DFT results

1. trigonal Cd1 Pb1 S1 Se1 [P3m1, #156]: PET-OMAD-S+D3(BJ) (machine-learned potential) volume per atom 30.3 Å³/atom
2. trigonal Ga5 In3 Se5 Te3 [P3m1, #156], (0001)-plane biaxial strain: -3%: PET-OMat-S+D3(BJ) (machine-learned potential) volume per atom 27.1 Å³/atom
3. rhombohedral Al1 In1 O3 [R32, #155], (11-20)-plane biaxial strain: +0.8%: PBEsol volume per atom 10.7 Å³/atom
4. orthorhombic Ga2 In2 Se1 Te3 [Fmm2, #42]: PBEsol volume per atom 27.4 Å³/atom
5. B2 RhAl [Pm-3m, #221]: rSCAN volume per atom 13.3 Å³/atom
6. trigonal Bi3 Ge1 S7 Sb1 [P3m1, #156]: rev-vdW-DF2 volume per atom 24.8 Å³/atom
7. monoclinic Co2 Fe3 Ni2 [Cm, #8], (010)-plane biaxial strain: +4.5%: PBEsol volume per atom 11.5 Å³/atom
8. rhombohedral Ga1 In4 Sb5 [R3m, #160], at p = 6 GPa: PET-OMat-S (machine-learned potential) volume per atom 31.2 Å³/atom
9. sinoite (Si2N2O), (001)-plane biaxial strain: +1.2%: PBEsol volume per atom 12.2 Å³/atom; vs expt.: unstrained Si2N2O (Cmc21): volume 11.82 Å³/atom (diffraction)
10. orthorhombic Ga1 In1 Se2 [I222, #23]: PBEsol volume per atom 24.3 Å³/atom
11. hcp Cd [P63/mmc, #194]: r²SCAN volume per atom 22.0 Å³/atom; vs expt.: volume 21.59 Å³/atom (diffraction)
12. In2Ga3PAs4 [R3m]: PET-MAD-S 1.6+D3(BJ) (machine-learned potential) volume per atom 24.2 Å³/atom